{"formula": "SSe3Ti5", "sg": "Cm", "xc": "DFT-PBEsol", "atomic volume [Å3/atom]": 17.1}
{"formula": "fluorite-type F2Mg", "sg": "Fm-3m", "xc": "DFT-r2SCAN", "atomic volume [Å3/atom]": 9.8, "measured": "F2Mg (P42/mnm): volume 10.73 Å³/atom (diffraction)"}
{"formula": "Li2HgSnS2Te2", "sg": "Ama2", "xc": "DFT-r2SCAN", "atomic volume [Å3/atom]": 28.1}
{"formula": "MnPt", "sg": "P4/mmm", "case": "+0.75% uniaxial strain along [100]", "xc": "SevenNet-l3i5 (machine-learned potential)", "atomic volume [Å3/atom]": 15.2, "measured": "unstrained MnPt (P4/mmm): volume 14.66 Å³/atom (diffraction)"}